Simulation summary

We ran r2SCAN on Sr2PtAs2 in C2/m and found that its ρ is 6.68 g/cm^3, its decomposition energy ΔE<sub>d</sub> (compound minus competing phases) is 46 meV/atom, its cohesive energy (E<sub>coh</sub>) is 4.17 eV per atom and its density of states at the Fermi level is 0.34 per eV per atom.
When C-type dysprosium(III) oxide is calculated with r²SCAN+rVV10, the cell volume per atom is 14.8 Å3/atom. Experimentally, it has a volume of 15.01 Å³/atom (diffraction).
We ran r2SCAN on Sc2CdN in Cmcm and found that its majority-minus-minority spin polarisation of the current is 0.00 %, its minimum plasma frequency over all directions is 1.33 eV, its maximum directional plasma frequency ω<sub>p</sub>,max is 3.86 eV, its resistivity–MFP product is 22.1 10⁻¹⁶ Ω m², its (ρλ)_min (best transport axis) is 11.2 10⁻¹⁶ Ω m² and its highest ρλ among the transport axes is 90.3 10⁻¹⁶ Ω m².
When Sr7Ag3 in P63mc is calculated with r2SCAN, the ρ is 3.82 g/cm^3 and the cohesive energy (E<sub>coh</sub>) is 2.29 eV per atom.
When Sc5Si4 in P41212 is calculated with r2SCAN, the magnetic moment is 0.00 Bohr magnetons per atom.
When BaPd<sub>8</sub>As<sub>4</sub> in I4/m, tetragonal is calculated with r²SCAN, from the optical spectrum, the ω<sub>p</sub>,intra is 3.32 eV.
We ran r²SCAN, with independent particles on BaBiO3 in Pm-3m and found that its k (film, λ = 193 nm) is 0.87, its thin-film refractive index (n) at λ = 193 nm is 2.33 and its film thickness required to reach an optical density of 3 at 193 nm is 119 nm.
We ran r²SCAN+U on ScV<sub>2</sub>O<sub>6</sub> in P2<sub>1</sub>/c, monoclinic and found that its shear modulus μ is 69 GPa and its Young's modulus is 183 GPa.
We ran r²SCAN+rVV10 on Al<sub>2</sub>BiP in I-42d, tetragonal and found that its cell volume per atom is 25.4 Å3/atom.
We ran r2SCAN on Fe<sub>2</sub>Co<sub>3</sub>Ge in P-3m1, trigonal and found that its largest local moment is 3.14 μ_B, its μ_0M_s is 1.84 T, its absolute value of the spin polarization at E<sub>F</sub> is 71 % and its magnetic energy difference ΔE = E<sub>other</sub> − E<sub>FM</sub> (lowest-energy other order) is 99 meV per magnetic atom.
When La2Rh in R-3m is calculated with r2SCAN, the theoretical energy band gap is 0.00 eV.
We ran r2SCAN on Nb<sub>6</sub>Mo<sub>5</sub>Ru in Immm, orthorhombic and found that its r2SCAN λ⟨ω²⟩ with spin-orbit correction where applied is 168 meV² and its Allen-Dynes logarithmic average frequency ω<sub>ln</sub> (r2SCAN, any SOC correction included) is 21.9 meV.
We ran r2SCAN on rock-salt lanthanum bismuthide and found that its incompressibility is 51 GPa. In experiments on it, the bulk modulus is 52 GPa (rock salt (B1), powder, high-pressure synchrotron XRD).
We ran r²SCAN's bands fitted to HSE06's (with spin-orbit coupling) on Hf<sub>2</sub>ZrN<sub>4</sub> in Cmcm, orthorhombic and found that its HSE06+SOC band gap of the bands used is 0.72 eV.
When AgZn2AlS4 in I-42m is calculated with Boltzmann equation in the hybrid HSE06, the off-diagonal fraction κ<sub>OD</sub>/κ<sub>L</sub> at 300 K from phonon Boltzmann transport at the HSE06 level is 1.82 %, the max/min LTC anisotropy at 300 K (DFT-HSE06 + BTE) is 1.36, the lowest directional lattice thermal conductivity at 300 K from the Boltzmann transport equation with HSE06 is 4.12 W m-1 K-1, the mean relative phonon linewidth at 300 K (BTE, HSE06) is 2.12 % and the average lattice thermal conductivity at 300 K (HSE06) is 5.11 W m-1 K-1.
When AgInTeSe in I2<sub>1</sub>2<sub>1</sub>2<sub>1</sub>, orthorhombic (temperature: 300, bands: hse06, carriers: electrons, doping: 19) is calculated with strained cells' stresses (r²SCAN+rVV10), the AMSET input longitudinal modulus is 65 GPa.